antifluorite Li2O / HSE06, on the structure from r²SCAN+rVV10 / electronic permittivity in HSE06: 2.69; vs measured: electronic permittivity = 2.68 (infrared reflectivity)
ordered Mg0.5Cd0.5O [R-3m] / HSE06, on the structure from r²SCAN / electronic permittivity in HSE06: 3.98
Pd3P2S8 [P-3m1] / HSE06, on the structure from r²SCAN+rVV10 / electronic permittivity in HSE06: 5.78
pyrochlore-type La2Zr2O7 / HSE06, on the structure from r²SCAN / electronic permittivity in HSE06: 4.18
ZrGeO4 [I41/amd] / HSE06, on the structure from r²SCAN / electronic permittivity in HSE06: 3.92
HfS3 [P21/m] / HSE06, on the structure from r²SCAN+rVV10 / electronic permittivity in HSE06: 6.36
Bi2TeO6 [Cmce] / HSE06, on the structure from r²SCANh / electronic permittivity in HSE06: 5.06
Li2HfO3 [Cmmm] / HSE06, on the structure from r²SCAN / electronic permittivity in HSE06: 3.38
chalcopyrite BeSiAs2 [I-42d] / HSE06, on the structure from r²SCAN+rVV10 / electronic permittivity in HSE06: 9.29
In3GaO6 [R-3] / HSE06, on the structure from r²SCAN / electronic permittivity in HSE06: 3.98
Ruddlesden–Popper Sr3Ti2O7 [I4/mmm] / HSE06, on the structure from r²SCAN / electronic permittivity in HSE06: 4.51; vs measured: electronic permittivity = 4.7 (powder, infrared reflectivity fit)
rocksalt PbS / HSE06, on the structure from r²SCAN+rVV10 / electronic permittivity in HSE06: 13.35; vs measured: electronic permittivity = 17.9 (298 K)